First-principles data

When In₅GaAs₂Sb₄ (space group Pm, #6) is calculated with DFT-PBEsol, the volume is 25.1 Å³/atom.
When sodium bismuth sulfide (NaBiS₂) (space group R3m, #160) is calculated with hybrid DFT (HSE06), the volume is 24.4 Å³/atom.
We ran DFT (LDA) on TaMoNiAl (space group F4̄3m, #216) and found that its volume is 14.1 Å³/atom.
We ran DFT (LDA) on Pb₃ZnSeTe₃ (space group P3m1, #156) and found that its volume is 36.1 Å³/atom.
When Ti₂NbCu₁₂ (space group I4/m, #87) (at 10 GPa) is calculated with DFT (r2SCAN), the volume is 11.8 Å³/atom.
When UCoGa₅ (space group P4/mmm, #123) (ε_[001] = +2%, uniaxial) is calculated with DFT-PBEsol, the volume is 16.6 Å³/atom. Measurements on unstrained UCoGa5 (P4/mmm) find a volume of 17.24 Å³/atom (diffraction).
We ran PET-MAD-S 1.6+D3(BJ) (machine-learned potential) on C₄HN₅ (space group P2₁/c, #14) (+2.4% equibiaxial strain in (010)) and found that its volume is 12.9 Å³/atom. As measured, unstrained C4HN5 (P21/c) has a volume of 12.72 Å³/atom (200 K, diffraction).
When Na₂La₂SbCl₅ (space group I4/mmm, #139) is calculated with PBEsol+D3(BJ), the volume is 31.6 Å³/atom.